Computed values

compound; symmetry; case; theory; remark; result; observed
(010) SnGeSiN4 surface; P2_1/m, #11; 6.3 Å thick film; r2SCAN+D3(BJ); -; VBM depth below vacuum 6.1 eV; -
(001) α-MoGe2 surface; -; 8.5 Å thick film; PBEsol; -; γ_surf 2.4 J/m^2; -
CdMgO2; R-3m; (10-10) surface, 3.6 Å film; PBE; -; calculated band gap 0.3 eV; -
(001) FeCo3 surface; C2/c, #15; 8.1 Å thick film; PBEsol; -; γ_surf 2.5 J/m^2; -
LuYO3; P3m1, #156; Ca_Lu, on 1 of 6 sublattice sites; HSE06; -; "calculated largest eigenvalue gap in the neighborhood of the Fermi level 5.794 eV; calculated highest occupied to lowest unoccupied eigenvalue gap 0.000 eV"; -
(010) RuNi3N surface; C2/m, #12; 8.9 Å thick film; r2SCAN+rVV10; -; mean density of states in a window of roughly ±0.2 eV centred on EF 0.882 states/eV per atom; -
TiReFeCo; P4mm, #99; -; LDA; -; "mean density of states in a window of roughly ±0.4 eV centred on EF 1.325 states/eV per atom; spin polarisation of the electronic states near the Fermi level -22.74 %; largest local spin magnetic moment μ_spin 1.220 Bohr magnetons"; -
ordered Hf0.5Ti0.5Te2; P-3m1, #164; Bi_Hf, on 1 of 4 sublattice sites; r2SCAN+rVV10; -; mean density of states in a window of roughly ±0.4 eV centred on EF 0.415 states/eV per atom; -
(100) Sc3RuC4 surface; Immm, #71; 6.6 Å thick film; LDA; doubtful: it includes the strain energy of another functional's geometry; γ_surf 2.6 J/m^2; -
(11-20) ordered Sn0.25Ge0.75 surface; R3m, #160; H-capped slab of thickness 6.3 Å; PBEsol; -; E_surf with the bulk solid and H2 molecules as reference states 0.358 J/m^2; -
ZnCl2; Pna21; (100) surface, 12.8 Å film; HSE06@PBE; -; calculated band gap 4.7 eV; -
InSb3Te6; Cm, #8; free-standing 2D crystal, 1L; LDA; doubtful; VBM depth below vacuum 5.0 eV; -
GaP; -; -; PBE; -; average volume per atom 21 A^3/atom; volume = 20.24 Å³/atom (diffraction)
WSSe; R3m, #160; free-standing 2D crystal, 4L; LDA; doubtful; VBM depth below vacuum 5.8 eV; -
ordered Sc1.5Al1.5BN4; Pm, #6; -; mBJ; -; hole effective mass mh* harmonically averaged over directions 1.440 m_e; -
ordered Ge0.4Si0.6; R-3m, #166; neutral F_i, 30-atom host supercell; PBEsol; -; calculated highest occupied to lowest unoccupied eigenvalue gap 0.000 eV; -